Computed values

According to r²SCAN+rVV10, WMoS4 (Pmmn) (temperature: 300) has a r2SCAN BTE lattice thermal conductivity along c at 300 K of 73.20 W m-1 K-1. According to r2SCAN meta-GGA, Ta4CrSi3 (I4/mcm) (no spin) has a bulk modulus K of 233 GPa. According to r2SCAN meta-GGA, ZnAl2Zr6N9 (R3m) has a computed electronic band gap of 0.00 eV. According to r²SCAN+U, MgNiP2O7 (P1) has a rigidity modulus of 59 GPa and an E of 152 GPa. At the AMSET without the carriers' screening of phonons (r²SCAN's bands fitted to HSE06's, with spin-orbit coupling) level, TiAuTl (F-43m) (temperature: 600, bands: hse06, carriers: electrons, doping: 19) shows an AMSET thermopower at n = 10¹⁹ cm⁻³ and T = 600 K of -456 μV/K, a maximum n-type power factor at 600 K (AMSET) of 86.3 μW/(cm K²), a (S²σ)_max along the best-performing axis (n-type, T = 600 K, AMSET) of 86.3 μW/(cm K²), an AMSET peak σS² along the most favourable axis divided by σS² along the least favourable axis at equal n-type doping and 600 K of 1.0 and a maximum n-type thermoelectric figure of merit at 600 K for an assumed κL of 2.17. At the r²SCAN+U level, Cu3O2 (Cmmm) shows a total magnetic moment per atom of 0.00 Bohr magnetons per atom. According to HSE06 hybrid DFT, CaGeN2 (I-42d) has a computed electronic band gap of 4.03 eV. According to r2SCAN meta-GGA, AlSb (aluminium antimonide) (P63mc) has a formation enthalpy of -0.27 eV per atom. Experiment gives AlSb (F-43m) a formation enthalpy of -50.4 kJ/mol (298 K, tabulated standard enthalpy). At the DFT (PBEsol) level, Ti2NbAlC2 (P63/mmc) shows a ρ_calc of 5.19 g/cc and a D(EF) of 0.39 per eV per atom. At the r2SCAN meta-GGA level, PaSn2Ge (P4/mmm) shows a ρ_calc of 9.76 g/cc, an energy above the convex hull of competing phases of 25 meV per atom, an atomisation energy per atom of 4.49 eV per atom and a D(EF) of 0.78 per eV per atom. At the r2SCAN meta-GGA level, Cs2Hg2ZnSnSb4 (P3m1) (remark: without scattering by electrons; metallic, and in good metals electrons carry most of the heat; the lattice part leaves out scattering by electrons, so may be too high) shows a κL along a at 300 K (BTE, r2SCAN) of 0.97 W m-1 K-1, a b-axis lattice thermal conductivity at 300 K from the Boltzmann transport equation with r2SCAN of 0.97 W m-1 K-1, a r2SCAN BTE lattice thermal conductivity along c at 300 K of 0.24 W m-1 K-1, an average LTC at 300 K excluding isotope scattering, from r2SCAN Boltzmann transport calculations of 0.73 W m-1 K-1 and a r2SCAN Boltzmann-transport lattice thermal conductivity κl along the best-conducting direction at 300 K of 0.97 W m-1 K-1. According to r²SCAN+rVV10, a (001) slab of Cs2CdGeSe4 (C2/c) has a surface formation energy of 0.25 J/m².